{"compound": "cubic Ge2TiSnO6", "space_group": "Fm-3m, cubic", "method": "mBJ", "calculated lowest direct band-gap energy E_dir [eV]": 2.934}
{"compound": "monoclinic AlGa3Te3Se", "space_group": "Cm, monoclinic", "system": "-0.5% isotropic strain within the (001) plane", "method": "PBE0", "calculated lowest direct band-gap energy E_dir [eV]": 2.247}
{"compound": "hexagonal KCdCO3H", "space_group": "P-6m2, hexagonal", "method": "PBEsol+D3(BJ)", "calculated lowest direct band-gap energy E_dir [eV]": 1.404}
{"compound": "orthorhombic lithium tin telluride Li2SnTe3", "space_group": "Imm2, orthorhombic", "method": "vdW-DF-C09", "calculated lowest direct band-gap energy E_dir [eV]": 0.484}
{"compound": "Ca3PSb", "space_group": "Pmmn", "system": "on the lattice of Sr3PSb", "method": "DD-r²SCANH", "calculated lowest direct band-gap energy E_dir [eV]": 1.631, "50th-percentile optical transition energy [eV]": 3.803}
{"compound": "triclinic SnSiGeO6", "space_group": "P1, triclinic", "system": "+2.4% isotropic strain within the (010) plane", "method": "HSE06@PBE", "calculated lowest direct band-gap energy E_dir [eV]": 4.963}
{"compound": "triclinic C6H22Br4N2Sn", "space_group": "P-1, triclinic", "method": "RS-DDH", "calculated lowest direct band-gap energy E_dir [eV]": 6.605}
{"compound": "tetragonal ordered Cd0.25Zn0.75O", "space_group": "P-4m2, tetragonal", "system": "(001) biaxial strain, ε_∥ = -2.25%, ε_⊥ = 0", "experiment": "Cd0.25Zn0.75O (alloy, P63mc): band gap = 2.46 eV (film, near-band-edge luminescence)", "method": "HSE06 hybrid DFT", "calculated lowest direct band-gap energy E_dir [eV]": 1.846, "50th-percentile optical transition energy [eV]": 9.726, "elastic strain energy [meV/atom]": 12.44, "⟨σ_∥⟩ (tension positive) [GPa]": -6.792}
{"compound": "tetragonal calcium zirconium oxide CaZrO3", "space_group": "P4/mbm, tetragonal", "method": "TASK", "calculated lowest direct band-gap energy E_dir [eV]": 4.605}
{"compound": "trigonal cadmium strontium scandium oxide CdSrSc4O8", "space_group": "P-31m, trigonal", "method": "DFT (PBEsol)", "calculated lowest direct band-gap energy E_dir [eV]": 0.809}
{"compound": "2H-CuGaO2", "space_group": "P6_3/mmc, hexagonal", "experiment": "CuGaO2 (Pna21): optical gap = 1.47 eV (at an unstated temperature, by diffuse reflectance, on a powder)", "method": "rSCAN", "calculated lowest direct band-gap energy E_dir [eV]": 2.127}
{"compound": "NiZnC4N4", "space_group": "P42/mcm", "system": "at 9 GPa", "method": "ωB97X", "calculated lowest direct band-gap energy E_dir [eV]": 9.881}
{"compound": "rhombohedral CuHfNS", "space_group": "R-3m, rhombohedral", "method": "HSE06 hybrid DFT", "calculated lowest direct band-gap energy E_dir [eV]": 2.868}
{"compound": "monoclinic SbCl5", "space_group": "P2_1/c, monoclinic", "system": "P = 3 GPa", "method": "r²SCAN+D4", "calculated lowest direct band-gap energy E_dir [eV]": 2.057}
{"compound": "C10H7Sb3", "space_group": "P-1", "system": "at 3 GPa", "method": "HSE06+D3(BJ)", "calculated lowest direct band-gap energy E_dir [eV]": 0.325}
{"compound": "monoclinic bismuth sulfide BiS2", "space_group": "C2/m, monoclinic", "system": "uniaxially strained by +1.6% along [001]", "method": "rev-vdW-DF2", "calculated lowest direct band-gap energy E_dir [eV]": 1.214}